With DFT (PBEsol), we obtain for rock-salt scandium monosulfide in Fm-3m, #225 (remark: doubtful) an electron-phonon coupling constant λ of 0.785. Measurements on ScS (Fm-3m) find an electron–phonon coupling constant of 0.61 (rocksalt, ceramic, by McMillan's formula, specific heat with McMillan formula).